{"compound": "CdIn2Se4", "space_group": "P-42m", "method": "HSE06", "theoretical smallest direct gap [eV]": 1.803, "measured": "smallest direct gap 1.64 eV (α, optical absorption)"}
{"compound": "delta-vanadium oxyphosphate", "system": "under uniaxial strain of +1% in the [001] direction", "method": "evGW0@r2SCAN", "theoretical smallest direct gap [eV]": 4.414}
{"compound": "Ag2Li2TiS4", "space_group": "I-42m", "system": "-1% uniaxial strain along [001]", "method": "PBEsol", "theoretical smallest direct gap [eV]": 1.924}
{"compound": "monoclinic Cu₂HgSiSeS₂Te", "space_group": "No. 8", "system": "under uniaxial strain of +1% in the [001] direction", "method": "revM11", "theoretical smallest direct gap [eV]": 5.717}
{"compound": "orthorhombic KAsF₄", "space_group": "No. 31", "method": "HSE06@PBE", "theoretical smallest direct gap [eV]": 6.720}
{"compound": "tetragonal calcium indium oxide (Ca₃In₂O₆)", "space_group": "No. 139", "method": "HSE06", "theoretical smallest direct gap [eV]": 3.457}
{"compound": "monoclinic ZnTlGaSe₂Te₂", "space_group": "No. 5", "system": "in the unit cell of ZnInGaSe₂Te₂", "method": "PBEsol", "theoretical smallest direct gap [eV]": 0.300}
{"compound": "ScInSe2", "space_group": "R3m", "method": "HSE06", "theoretical smallest direct gap [eV]": 1.829}
{"compound": "rhombohedral PbSnO₃ (lead metastannate)", "space_group": "No. 167", "method": "r2SCAN+rVV10", "theoretical smallest direct gap [eV]": 2.937, "measured": "PbSnO3 (Fd-3m): band gap 2.8 eV (powder, UV-vis diffuse reflectance)"}
{"compound": "monoclinic CaTa₂Sb₂O₁₁", "space_group": "No. 8", "method": "r2SCAN+rVV10", "theoretical smallest direct gap [eV]": 2.639}
{"compound": "triclinic SnPbCd₂Br₄I₄", "space_group": "No. 2", "system": "+0.75% biaxial strain parallel to (100)", "method": "r2SCAN+rVV10", "theoretical smallest direct gap [eV]": 2.705}
{"compound": "HfZrSnS3Se3", "space_group": "Cm", "system": "on the lattice of HfZrTiS3Se3", "method": "HSE06+D3(BJ)", "theoretical smallest direct gap [eV]": 1.425, "median energy of optical transitions [eV]": 4.902}
{"compound": "anatase titania", "method": "r2SCAN+D3(BJ)", "theoretical smallest direct gap [eV]": 2.887, "measured": "smallest direct gap 3.5 eV (anatase)"}
{"compound": "rhombohedral CaHfO₃ (calcium hafnate)", "space_group": "No. 148", "method": "HSE06", "theoretical smallest direct gap [eV]": 6.841, "directional harmonic mean hole mass ⟨1/mh*⟩⁻¹ [mₑ]": 1.987}
{"compound": "orthorhombic barium gallium oxide (BaGa₄O₇)", "space_group": "No. 31", "system": "-0.5% biaxial strain parallel to (001)", "method": "HSE06", "theoretical smallest direct gap [eV]": 4.651}
{"compound": "triclinic C₁₆H₂Br₂F₁₀N₄", "space_group": "No. 2", "system": "external pressure of 4 GPa", "method": "GW (G0W0@HSE06)", "theoretical smallest direct gap [eV]": 4.270}